1. molybdenum disulphide, two-dimensional crystal, double layer, interlayer rotation 180°, S–S eclipsed across the interface: MS2 calculated E_g (direct) 1.810 eV
2. PbSnSSe (R3m): DFT (PBE) (remark: doubtful: the gap is so narrow that the bands may be crossed or inverted) calculated energy gap 0.14 eV
3. Co (Fm-3m): LDA (VWN) DOS within ~0.4 eV of E_F 1.225 states/eV per atom, spin polarisation near the Fermi level -59.40 %, max. atomic spin moment m_s 1.660 μB; vs lab value: Co (cubic close-packed (fcc), nanocrystalline, Fm-3m): ordered moment = 1.8 μB (film, 21.6 nm, for Co, 300 K, SQUID magnetometry)
4. PtPdGe2 (Pmc21): optB86b-vdW DOS within ~0.4 eV of E_F 0.292 states/eV per atom
5. Nb2AsP (Imm2): LDA (VWN) DOS within ~0.4 eV of E_F 0.282 states/eV per atom
6. YScAl2N4 (#8): DFT (PBE) directional harmonic mean hole mass ⟨1/m_h*⟩⁻¹ 0.519 m_e
7. AuCuSn2 (#51): DFT (PBE) calculated energy gap 0.00 eV
8. SnBiSbS4, two-dimensional crystal, parallel-stacked bilayer, S on top of Sb: DFT (PBE) (remark: doubtful) ionization energy 5.74 eV
9. molybdenum ditelluride, two-dimensional crystal: vdW-DF-cx (remark: doubtful: it includes the strain energy of another functional's geometry) formation energy -0.11 eV/atom
10. gallium selenide, two-dimensional crystal, parallel bilayer, Se-on-Se stacking: rev-vdW-DF2 electron affinity (EA) 4.27 eV
11. TaVCN (Pmm2), 2 + 2 superlattice: PET-OMat-S (machine-learned potential) atomic volume 10.1 Å³/atom
12. NaAgIn2Se4 (#7), 2/2 SL: DFT (LDA) m_e* 0.08 m_e
13. Al2InGaP2As2 (#160), 2/2 SL: GFN1-xTB (tight binding) atomic volume 22.9 Å³/atom
14. VSnS4 (P2/m): PBE+D3(BJ) density 4.233 g/cm^3, mean nearest-neighbour (NN) spacing 2.407 Å, lattice parameter a 5.418 Å, unit-cell edge length b 3.442 Å, unit cell dimension c 6.268 Å, cell angle beta (conventional cell) 90.80 °
15. CdHgSSe (#17), 1/1 SL: Stillinger-Weber (force field) atomic volume 26.4 Å³/atom
16. A15 Mo3Al (#223): DFT (PBE) DOS within ~0.4 eV of E_F 0.445 states/eV per atom
17. VS2, sheet: DFT (LDA) (remark: doubtful: it includes the strain energy of another functional's geometry) formation energy -1.01 eV/atom
18. Cd2AsBr, two-dimensional crystal, bilayer, 180° twist, Cd on top of Br: PBE+D3(BJ) (remark: doubtful) work function φ 4.51 eV
19. hexagonal nickel nitride: DFT (PBE) DOS within ~0.4 eV of E_F 0.611 states/eV per atom
20. ordered In0.5Ga0.5Te, two-dimensional crystal, bilayer, 180° twist, Te above a hollow site: PBEsol+D3(BJ) (remark: doubtful) ionization energy 4.68 eV
21. MoNiCuIr (#47): DFT (PBE) formation energy 0.10 eV/atom
22. Ta2NbCN2 (Amm2): PET-MAD-S 1.6 (machine-learned potential) atomic volume 11.6 Å³/atom
23. HfZrTi2Si2Ge2 (#6), 2/2 SL: DFT (r2SCAN) DOS within ~0.4 eV of E_F 0.338 states/eV per atom
24. ordered NiSi0.25Ge0.75 (#6): DFT (r2SCAN) DOS within ~0.4 eV of E_F 0.291 states/eV per atom
25. MoSeTe, two-dimensional crystal, bilayer, 180° twist, Se on top of Te: hybrid DFT (HSE06) (remark: doubtful) electron affinity (EA) 3.30 eV
26. ordered SnS0.5Se0.5 (#31): rVV10 atomic volume 27.5 Å³/atom
27. NbVO4 (Cmmm), 1 + 1 superlattice: DFT (PBEsol) DOS within ~0.4 eV of E_F 0.538 states/eV per atom, spin polarisation near the Fermi level 76.69 %, max. atomic spin moment m_s 1.485 μB
28. gallium arsenide (#166): GFN1-xTB (tight binding) atomic volume 25.4 Å³/atom; vs lab value: GaAs (F-43m): volume = 22.59 Å³/atom (diffraction)
29. silver gallium telluride (#156): DFT (PBEsol) density 5.923 g/cm^3, mean nearest-neighbour (NN) spacing 2.638 Å, lattice parameter a 4.414 Å, unit cell dimension c 7.191 Å, mean Ga–neighbor distance (4 nearest neighbors) 2.716 Å; vs lab value: AgGaTe2 (chalcopyrite, I-42d): density = 6.05 g/cm³ (X-ray)
30. Fe2NiB3 (#63): DFT (LDA) net magnetic moment μ 0.17 μB per atom
31. copper: DFT (PBEsol) DOS within ~0.4 eV of E_F 0.298 states/eV per atom
32. Zn3SSe2 (I-4m2): WC (remark: doubtful: it includes the strain energy of another functional's geometry) formation energy -0.72 eV/atom